First-principles data

ordered Ge0.25Si0.75 (space group #59) was studied in r²SCAN, where its lattice constant a equals 3.884 angstrom, its b lattice parameter equals 7.770 angstrom, its lattice parameter c equals 5.484 angstrom, its ρ_calc equals 3.148 g/cm^3, its mean distance to the closest neighbouring atom equals 2.361 angstrom and its shortest bond length from Ge to its first coordination sphere equals 2.394 angstrom.
Experimentally, unstrained AgAlS2 (chalcopyrite, I-42d) has a density of 3.94 g/cm³. Experimentally, unstrained AgAlS2 (P3m1) has a = 3.5, c = 6.84 Å (diffraction). silver aluminum sulfide (AgAlS2) (space group #156) (ε_biax = +1.5% in the (11-20) plane) was studied in PBEsol, where its lattice constant a equals 3.525 angstrom, its lattice parameter c equals 6.854 angstrom, its ρ_calc equals 4.540 g/cm^3, its mean distance to the closest neighbouring atom equals 2.404 angstrom, its shortest bond length from Ag to its first coordination sphere equals 2.417 angstrom and its longest Ag–neighbour distance in the first coordination sphere equals 2.707 angstrom.
Measurements on RuO4 (monoclinic, C2/c) find a density of 3.29 g/cm³ (relative density). ruthenium tetroxide (RuO4) (space group #121) was studied in HSE06+D3, where its lattice constant a equals 4.536 angstrom, its lattice parameter c equals 8.126 angstrom, its ρ_calc equals 3.279 g/cm^3, its mean distance to the closest neighbouring atom equals 1.670 angstrom, its shortest bond length from Ru to its first coordination sphere equals 1.670 angstrom and its longest Ru–neighbour distance in the first coordination sphere equals 1.670 angstrom.
ordered Mg0.2Zn0.8Se (space group #119) was studied in HSE06, where its lattice constant a equals 4.061 angstrom, its lattice parameter c equals 28.83 angstrom, its ρ_calc equals 4.753 g/cm^3 and its mean distance to the closest neighbouring atom equals 2.482 angstrom.
Within PBEsol, AgSn5 (space group #65) is found to have a lattice constant a of 4.916 angstrom, a b lattice parameter of 14.74 angstrom, a lattice parameter c of 4.099 angstrom, a ρ_calc of 7.845 g/cm^3 and a mean distance to the closest neighbouring atom of 3.108 angstrom.
Within r²SCAN, BaCaCu2Si2 (space group #164) is found to have a lattice constant a of 4.099 angstrom, a lattice parameter c of 9.264 angstrom, a ρ_calc of 4.442 g/cm^3 and a mean distance to the closest neighbouring atom of 2.677 angstrom.
Within r²SCAN, GaAl3N2P2 (space group #6) is found to have a lattice constant a of 5.672 angstrom, a b lattice parameter of 3.466 angstrom, a lattice parameter c of 6.056 angstrom, a ρ_calc of 3.356 g/cm^3, a mean distance to the closest neighbouring atom of 2.032 angstrom and a β (conventional cell) of 90.49 deg.
Experimentally, unstrained MgSe (rock salt, Fm-3m) has a density of 4.21 g/cm³. Within r²SCAN, zinc-blende magnesium selenide (ε_biax = +1.2% in the (111) plane) is found to have a lattice constant a of 5.968 angstrom, a ρ_calc of 3.227 g/cm^3, a mean distance to the closest neighbouring atom of 2.575 angstrom, a shortest bond length from Mg to its first coordination sphere of 2.575 angstrom, a longest Mg–neighbour distance in the first coordination sphere of 2.588 angstrom and a strain along the (111) plane normal of -0.911 %.
Al5PAs3Sb (space group #44) was studied in r²SCAN, where its lattice constant a equals 4.058 angstrom, its b lattice parameter equals 4.059 angstrom, its lattice parameter c equals 28.65 angstrom, its ρ_calc equals 3.607 g/cm^3 and its mean distance to the closest neighbouring atom equals 2.466 angstrom.
Within r2SCAN+D3(BJ), SOBr2 (space group P21/m) is found to have a lattice constant a of 4.230 angstrom, a b lattice parameter of 11.65 angstrom, a lattice parameter c of 4.375 angstrom, a ρ_calc of 3.217 g/cm^3, a mean distance to the closest neighbouring atom of 1.872 angstrom and a β (conventional cell) of 95.60 deg.
Within r²SCAN, HfSnO4 (space group #15) is found to have a lattice constant a of 6.840 angstrom, a b lattice parameter of 10.55 angstrom, a lattice parameter c of 5.047 angstrom, a ρ_calc of 8.825 g/cm^3, a mean distance to the closest neighbouring atom of 2.025 angstrom and a β (conventional cell) of 131.7 deg.
MgCeSn (space group #139) was studied in PBEsol, where its lattice constant a equals 4.426 angstrom, its lattice parameter c equals 16.10 angstrom, its ρ_calc equals 5.964 g/cm^3, its mean distance to the closest neighbouring atom equals 3.110 angstrom, its shortest bond length from Sn to its first coordination sphere equals 3.075 angstrom and its longest Sn–neighbour distance in the first coordination sphere equals 3.211 angstrom.
Pd3Au (space group #166) was studied in r²SCAN, where its lattice constant a equals 5.596 angstrom, its lattice parameter c equals 6.877 angstrom, its ρ_calc equals 13.79 g/cm^3, its mean distance to the closest neighbouring atom equals 2.798 angstrom and its average distance d_avg from Au to the 12 nearest atoms equals 2.801 angstrom.
La2Au4Zn2GaSn (space group #21) was studied in r²SCAN, where its lattice constant a equals 6.266 angstrom, its b lattice parameter equals 11.22 angstrom, its lattice parameter c equals 6.199 angstrom, its ρ_calc equals 10.55 g/cm^3 and its mean distance to the closest neighbouring atom equals 2.738 angstrom.
In the lab, Ge (γ, tP12, P43212) shows a density of 5880 kg/m³ (metastable, decompressed from high pressure). In the lab, unstrained Ge (γ-Ge, tetragonal, P43212) shows a = 5.93, c = 6.98 Å (decompressed from β-Ge). ST12 germanium (ε_biax = -1.5% in the (001) plane) was studied in HSE06, where its lattice constant a equals 5.849 angstrom, its lattice parameter c equals 7.137 angstrom, its ρ_calc equals 5.928 g/cm^3, its mean distance to the closest neighbouring atom equals 2.460 angstrom, its shortest bond length from Ge to its first coordination sphere equals 2.460 angstrom and its longest Ge–neighbour distance in the first coordination sphere equals 2.500 angstrom.
Within r²SCAN, YSc3O6 (space group #148) is found to have a lattice constant a of 5.544 angstrom, a lattice parameter c of 14.82 angstrom, a ρ_calc of 4.038 g/cm^3, a mean distance to the closest neighbouring atom of 2.080 angstrom and an average distance d_avg from Sc to the 6 nearest atoms of 2.144 angstrom.
BaPtCd (space group #63) was studied in r²SCAN, where its lattice constant a equals 4.752 angstrom, its b lattice parameter equals 8.194 angstrom, its lattice parameter c equals 8.848 angstrom, its ρ_calc equals 8.575 g/cm^3, its mean distance to the closest neighbouring atom equals 2.994 angstrom and its average distance d_avg from Cd to the 3 nearest atoms equals 2.738 angstrom.
Within r²SCAN, InCdGaF6 (space group P312) is found to have a lattice constant a of 5.607 angstrom, a lattice parameter c of 5.639 angstrom, a ρ_calc of 4.445 g/cm^3, a mean distance to the closest neighbouring atom of 2.034 angstrom, a shortest bond length from Ga to its first coordination sphere of 1.904 angstrom and a longest Ga–neighbour distance in the first coordination sphere of 1.904 angstrom.
Within PBEsol, InPO4 (space group C2221) (remark: doubtful) is found to have a lattice constant a of 6.848 angstrom.
Within r²SCAN, Au3Zn2Al (space group #65) (at 2.5 gigapascals) is found to have a lattice constant a of 4.466 angstrom, a b lattice parameter of 13.41 angstrom, a lattice parameter c of 3.098 angstrom, a ρ_calc of 13.40 g/cm^3, a mean distance to the closest neighbouring atom of 2.697 angstrom and a shortest bond length from Au to its first coordination sphere of 2.675 angstrom.
In experiments on Si3N4 (Fd-3m), a = 7.738 Å (cubic spinel (gamma), powder, quoted from earlier experiment) and the density is 3.93 g/cm³ (cubic spinel, approximate, high-pressure phase metastable at ambient pressure). Within HSE06, spinel silicon nitride is found to have a lattice constant a of 7.711 angstrom, a ρ_calc of 4.064 g/cm^3, a mean distance to the closest neighbouring atom of 1.799 angstrom and an average distance d_avg from Si to the 4 nearest atoms of 1.838 angstrom.
TiMoS3Te (space group #156) was studied in r2SCAN+rVV10, where its lattice constant a equals 3.350 angstrom, its lattice parameter c equals 12.53 angstrom, its ρ_calc equals 5.015 g/cm^3 and its mean distance to the closest neighbouring atom equals 2.477 angstrom.
In experiments on PdSi (Pnma), a = 5.617, b = 3.391, c = 6.153 Å (diffraction, on the paper's own axes). In experiments on unstrained PdSi (MnP type, Pnma), the density is 7.693 g/cm³ (X-ray density). Within r²SCAN, MnP-type palladium monosilicide (space group #62) (ε_biax = -1% in the (001) plane) is found to have a lattice constant a of 5.513 angstrom, a b lattice parameter of 3.420 angstrom, a lattice parameter c of 6.203 angstrom, a ρ_calc of 7.640 g/cm^3, a mean distance to the closest neighbouring atom of 2.431 angstrom and a shortest bond length from Si to its first coordination sphere of 2.431 angstrom.
Within r²SCAN, Sr2Ag (space group #58) is found to have a lattice constant a of 7.410 angstrom, a b lattice parameter of 7.787 angstrom, a lattice parameter c of 4.537 angstrom, a ρ_calc of 3.591 g/cm^3, a mean distance to the closest neighbouring atom of 3.186 angstrom and a shortest bond length from Ag to its first coordination sphere of 3.186 angstrom.